Within PBEsol, the (001) surface of Co3Ni2 (space group C2/m) (11.6 Å film) is found to have a mean distance to the nearest neighbour of 2.398 Å, a distance between the film's outermost nuclei of 10.68 Å and a shortest distance between two atoms of 2.355 Å.
Within PBE+rVV10L, a nanosheet of Ti₃SnS₈ (space group P3̄m1, #164) (thickness 1 layer) is found to have a work function of 6.0 eV.
CaC₂-II(010) surface (thickness t = 4.1 Å) was studied in PBE0@PBE, where its calculated band gap equals 5.6 eV.
Ge_{Si} (10-fold site) in CoNiSi₄ (space group R3̄m, #166) (sublattice concentration 1/16) was studied in LDA (remark: doubtful: it includes the strain energy of another functional's geometry), where its substitution energy equals 0.8 eV.
Within r2SCAN, Ge_{Si} in CrB-type CaSi (sublattice concentration 1/16) is found to have a density of states within about 0.4 eV of the Fermi level of 0.353 states/eV per atom.
Within LAK, Mg₃ZnS₃O (space group Amm2, #38) is found to have a calculated widest gap near the Fermi level of 3.147 eV and a calculated gap between filled and empty levels of 3.147 eV.
Neutral V_{Sb} in PbSb2O6-type SrSb₂O₆ (27-site supercell) was studied in HSE06, where its calculated widest gap near the Fermi level equals 1.400 eV, its calculated gap between filled and empty levels equals 1.214 eV, its net spin moment of the cell equals 5 μB and its largest spin moment on one atom equals 0.657 μB. In the lab, undoped SrSb2O6 (P-31m) shows a band gap of 5.0 eV (powder, optical).
Within PBEsol, rocksalt ScN is found to have a lattice constant a of 4.464 Å, a density of 4.402 g/cm³, a mean distance to the nearest neighbour of 2.232 Å and a mean distance from Sc to its 6 nearest neighbours of 2.232 Å. In experiments on it, a = 4.51 Å (rock-salt) and the density is 4.34 g/cm³ (NaCl type, 298 K).
Sb substituting for S (site 1 of 2) in a sheet of Ge2SSe (25% Sb) was studied in LDA (remark: doubtful), where its work function equals 4.5 eV.
Within r2SCAN, CdTe(110) surface (thickness t = 9.2 Å) is found to have a calculated band gap of 1.9 eV. In experiments on bulk CdTe (sphalerite, F-43m), the band gap is 1.5 eV (at Γ).
Within HSE06@PBE, N substituting for O (site 1 of 6) in Ba3Sr3P4O16 (space group C2/m) (1 in 16) is found to have a calculated widest gap near the Fermi level of 3.946 eV, a calculated gap between filled and empty levels of 2.256 eV, a net spin moment of the cell of 1 μB and a largest spin moment on one atom of 0.263 μB.
Within PBE, CoAl(101̄0) surface (space group R3̄m, #166) (thickness t = 3.9 Å) is found to have a net magnetic moment of 0.4 μB/atom.
cubic K₂SiF₆(110) surface (space group Fm3̄m, #225) (thickness t = 8.6 Å) was studied in PBEsol, where its mean distance to the nearest neighbour equals 1.940 Å, its distance between the film's outermost nuclei equals 7.955 Å and its shortest distance between two atoms equals 1.683 Å.
GeSb₂STe₃ (space group R3m, #160) was studied in LDA (VWN) (remark: doubtful: the gap is so narrow that the bands may be inverted), where its mean electron effective mass equals 0.14 m_e.
Within PBEsol, MnAu₄(110) surface (space group I4/m, #87) (thickness t = 13.6 Å) is found to have a net magnetic moment of 0.8 μB/atom.
Nb2O5 (space group P2/m) was studied in PBEsol, where its density equals 4.590 g/cm³, its mean distance to the nearest neighbour equals 1.929 Å and its mean distance from Nb to its 6 nearest neighbours equals 1.988 Å. Measurements on Nb2O5 (P2/m) find a density of 4.55 g/cm³ (H-Nb2O5).
Te_{Se} in ThOSe (space group P4/nmm, #129) (sublattice concentration 1/8) was studied in PBEsol, where its substitution energy equals 1.2 eV.
Within LDA, a nanosheet of SnPb₃O₄ (space group I4mm, #107) (2L) is found to have a calculated band gap of 1.4 eV.
Neutral Bi_{Si} in Ca₆BiSiN₂ (space group Fm3̄m, #225) (40-site supercell) was studied in LDA, where its density of states within about 0.4 eV of the Fermi level equals 0.377 states/eV per atom.
The (100) surface of Ga4AlP2As3 (space group I-4m2) (7.9 Å film) was studied in PBE, where its electron affinity equals 4.1 eV.
thortveitite-type Cd₂As₂O₇(110) surface (thickness t = 5.6 Å) was studied in PBEsol (remark: doubtful: it includes the strain energy of another functional's geometry), where its surface energy equals 0.6 J/m2.
Within EAM (force field), FeMo₃ (space group Fm3̄m, #225) is found to have a shear modulus (Hill average) of 104.9 GPa, a Young's modulus (Hill average) of 269.0 GPa, a highest zone-centre vibration of the computed cell of 243.2 cm⁻¹, an energy of mixing from Mo and Fe in the Im-3m structure of -28.10 meV/atom, a Poisson's ratio (Hill average) of 0.282 and a longitudinal speed of sound in a polycrystal of 5.963 km/s.
Within r2SCAN, neutral Inᵢ in ordered In₀.₅Ga₀.₅AlSe₃ (space group R3, #146) (30-site supercell) is found to have a largest shift of a host atom of 0.550 Å.
Within HSE03, a nanosheet of GaNbS₂Se₂ (space group Pm, #6) (2L) (remark: doubtful) is found to have an electron affinity of 5.4 eV.
Within MACE-MPA-0 (machine-learned potential), neutral V_{Sn} in ordered Sn₀.₅Ge₀.₅ (space group Fmmm, #69) (+3% biaxial (001) strain, 36-atom supercell, Sn-rich conditions) is found to have a formation energy of 0.7 eV.
Within PBEsol, Mg₃SSeTe(100) surface (space group Imm2, #44) (thickness t = 6.4 Å) is found to have an ionization energy of 5.4 eV.
Within PBEsol, YScN₂(110) surface (space group P4/mmm, #123) (thickness t = 4.7 Å) is found to have an electron affinity of 2.6 eV.
Within PBE, BaAl₂B₂O₇ (space group R32, #155) is found to have a static dielectric constant of 6.
rock-salt PbTe (space group Fm-3m) was studied in LDA, where its calculated smallest direct gap equals 0.625 eV. In experiments on it, the smallest direct gap is 0.32 eV (rocksalt, 300 K, direct).
Within PW91, neutral P_{Ga} in GaP (32-site supercell) is found to have a calculated widest gap near the Fermi level of 0.617 eV and a calculated gap between filled and empty levels of 0.287 eV. In experiments on undoped GaP (sphalerite, F-43m), the band gap is 2.24 eV (298 K).
L21 TiCo₂Sn(110) surface (thickness t = 4.2 Å) was studied in PBEsol, where its work function equals 4.2 eV.
W2Si3Ge (space group Amm2) was studied in SevenNet-0 (machine-learned potential), where its formation energy equals -0.3 eV/atom.